DFT results

[r²SCAN] PdF4 (space group I-4): enthalpy of formation = -1.3 eV/atom
[r2SCANh] Sr2MgGe2O7 melilite: enthalpy of formation = -2.6 eV/atom
[r2SCAN+rVV10] TeF4 (space group P212121): enthalpy of formation = -2.3 eV/atom [observed: formation enthalpy = -1032.2 kJ/mol (298 K)]
[r2SCAN+rVV10] CdAsBr2 (space group P-3m1): enthalpy of formation = -0.7 eV/atom
[PBE] Eu8O9Br2 (space group P-3m1): enthalpy of formation = -2.7 eV/atom
[r2SCAN+rVV10] PbTa2S2 (space group P-3m1): enthalpy of formation = -0.7 eV/atom
[HSE06+D3] Li2CuO2 (space group Immm): enthalpy of formation = -1.6 eV/atom [observed: formation enthalpy = -778.2 kJ/mol, or -1.613 eV/atom (powder, 298 K, oxide melt drop solution calorimetry)]
[r²SCAN] TeSeO4 (space group Ima2): enthalpy of formation = -0.9 eV/atom
[r2SCAN+rVV10] Mg4S5O18 (space group P-1): enthalpy of formation = -2.0 eV/atom
[r2SCAN+U] BeCoTe2O6 (space group P21): enthalpy of formation = -1.5 eV/atom
[r2SCAN+U] Ag3Mo3F22 (space group P4/m): enthalpy of formation = -2.2 eV/atom
[r²SCAN] LiMnF3 (space group R3): enthalpy of formation = -3.0 eV/atom
[PBE] Sc(BH4)H2 (space group P-3): enthalpy of formation = -0.2 eV/atom
[r²SCAN] Hf5Sn3 (space group P6_3/mcm): enthalpy of formation = -0.4 eV/atom
[r2SCAN+U] Co2TeO6 (space group P2): enthalpy of formation = -1.1 eV/atom
[r²SCAN] Co2BiTe (space group P-6m2): enthalpy of formation = 0.1 eV/atom
[r²SCAN] La2Pt2InH2 (space group P4/mbm): enthalpy of formation = -0.9 eV/atom
[r2SCAN+rVV10] K2OsI6 (space group I4/mmm): enthalpy of formation = -0.7 eV/atom
[r²SCAN] BaInPbH (space group P3m1): enthalpy of formation = -0.5 eV/atom
[PBE] LaIr5 (space group P6/mmm): enthalpy of formation = -0.3 eV/atom
[HSE06] FeF3 (space group P6322): enthalpy of formation = -2.7 eV/atom [observed: FeF3 (R-3c): formation enthalpy = -1042 kJ/mol (298 K)]
[r2SCAN+rVV10] CsHgSbTe3 (space group Cc): enthalpy of formation = -0.5 eV/atom
[PBE] LuBiTeO6 (space group P-31c): enthalpy of formation = -1.8 eV/atom
[r²SCAN] ZrSnO4 (space group P2/c): enthalpy of formation = -2.8 eV/atom